Computed values

Within PBEsol, Ca2BN2 (R-3m) is found to have an E_form of -1.0 eV per atom.

Within r2SCAN+rVV10, CsBiO3 (P63/mmc) is found to have an E_form of -1.2 eV per atom.

Hf3Ti2Si3B (P63/mcm) was studied in r2SCAN, where its E_form equals -0.9 eV per atom.

Ag8SF6 (R-3) was studied in r2SCAN+rVV10, where its E_form equals -1.0 eV per atom.

Experiment gives BiTe (P-3m1) a formation enthalpy of -0.1762 eV/atom (298 K, EMF of concentration cells). bismuth monotelluride (BiTe) (R3m) was studied in r2SCAN+rVV10, where its E_form equals -0.2 eV per atom.

aluminium vanadate (AlVO4) (C2/m) was studied in r2SCAN+U, where its E_form equals -2.8 eV per atom.

Within r2SCAN+U, BeTiBO4 (Aea2) is found to have an E_form of -2.9 eV per atom.

CuAuAl2Te4 (I-4) was studied in HSE06+D3, where its E_form equals -0.4 eV per atom.